DFT results

- 2H-LiNbS2 (space group P63/mmc), at 2 GPa: GGA-PBEsol mean atomic volume 15.1 A^3/atom [experimental value: LiNbS2 (P63/mmc) at ambient pressure: volume 15.49 Å³/atom (diffraction)]
- trigonal intermetallic Ti2Mo3Ni (space group P3m1), at a pressure of 5 GPa: PET-OMAD-S (machine-learned potential) mean atomic volume 14.5 A^3/atom
- antifluorite dipotassium monoxide, +1.6% uniaxial strain parallel to [111]: DFT-LDA mean atomic volume 19.7 A^3/atom [experimental value: unstrained K2O (Fm-3m): volume 22.22 Å³/atom (diffraction)]
- Ni3Ag (space group Cmmm): MACE-MPA-0 (machine-learned potential) mean atomic volume 12.6 A^3/atom
- rhombohedral PbSi3CGe3 (space group R3m), at a pressure of 3 GPa: GGA-PBE mean atomic volume 19.9 A^3/atom
- hcp elemental tin, at a pressure of 3 GPa: WC mean atomic volume 25.0 A^3/atom [experimental value: Sn (I41/amd) at ambient pressure: volume 27.06 Å³/atom (298 K, diffraction)]
- cubic intermetallic YAg3 (space group Fm-3m): WC mean atomic volume 19.6 A^3/atom
- trigonal hafnium titanium niobium nitride (HfTi3Nb2N6) (space group P3m1), at a pressure of 2 GPa: GGA-PBEsol mean atomic volume 10.0 A^3/atom
- Ba2ZrTiO6 (space group P4/mmm): GGA-PBE mean atomic volume 14.1 A^3/atom
- cubic strontium titanium zirconium oxide (Sr2TiZrO6) (space group Fm-3m): MACE-MPA-0 (machine-learned potential) mean atomic volume 13.5 A^3/atom
- orthorhombic AlInPAs (space group Pmm2), at a pressure of 1 GPa: GGA-PBE mean atomic volume 24.5 A^3/atom
- trigonal Li2ClBr (space group P3m1): PET-MAD-S 1.6 (machine-learned potential) mean atomic volume 22.7 A^3/atom